DFT results

When a (100) slab of pyrite palladium diselenide (6.3 Å slab) is calculated with PW91, the vacuum work function is 5.0 eV. Measurements on PdSe2 (puckered pentagonal layered, Pbca) find a work function of 4.88 eV (film, 20 layers, Kelvin probe force microscopy).
When a (100) slab of Ti₂Mo₂CN in I4̄m2 (8.5 Å slab) is calculated with DFT-r2SCAN, the vacuum work function is 3.9 eV.